DFT results

Compound  Space group  Case  Theory  Remark  Result  expt.
PuZn2  Fd-3m  -  DFT (PBEsol)  -  elastic constant C44 27.50 GPa; largest spin moment on one atom 4.985 μB; Poisson's ratio (Hill average) 0.304; longitudinal speed of sound in a polycrystal 3.313 km/s; transverse speed of sound in a polycrystal 1.758 km/s; elastic Debye temperature 224.1 K  -
carbon dioxide  P4_2/mnm  pressurized to 4 GPa  PET-MAD-S 1.6+D3(BJ) (machine-learned potential)  without LO-TO splitting  top optical phonon 2310 cm⁻¹  CO2 (alpha-CO2 (cubic), Pa-3): highest zone-centre phonon 2344 cm⁻¹ (film, 65 K, infrared transmission spectroscopy)
Rb2UBr6  Fm-3m  +4.5% biaxial strain in the (001) plane, other dimensions held  r2SCAN meta-GGA  doubtful  density of states within about 0.2 eV of the Fermi level 0.938 states/eV per atom; spin polarisation near the Fermi level 100 %  -
Zn7STe6  I-4m2  -  mBEEF  -  mean electron mass 0.13 electron masses  -
C2H6Hg2O6S2  C2/c  pressurized to 4.5 GPa  r2SCAN+D4  -  computed band gap 3.44 eV  -
BaZnIn  P6_3/mmc  -  MS-PBEl  doubtful: it includes the strain energy of another functional's geometry  energy of formation -0.33 eV per atom  -
Al2LaSi2  P4/mmm  -  PET-OMAD-S (machine-learned potential)  without LO-TO splitting  top optical phonon 413 cm⁻¹  -
Zn3Hg3Se5Te  P3m1  -  r2SCAN0  -  computed smallest direct gap 0.633 eV  -
Zr4RuCo  I422  -  WC  -  density of states within about 0.2 eV of the Fermi level 0.988 states/eV per atom  -
GeBi2Te4  R-3m  (10-10) plane strained biaxially by +2%  vdW-DF-C09  -  mean electron mass 0.12 electron masses  -
CrNi2S4  P-1  in the unit cell of CrV2S4  r2SCAN meta-GGA  -  net moment 0.29 μB per atom  -
Pt3Ni4Cu  I4/mmm  -  rVV10  -  lowest optical phonon at the zone centre (negative if imaginary) 84.27 cm⁻¹  -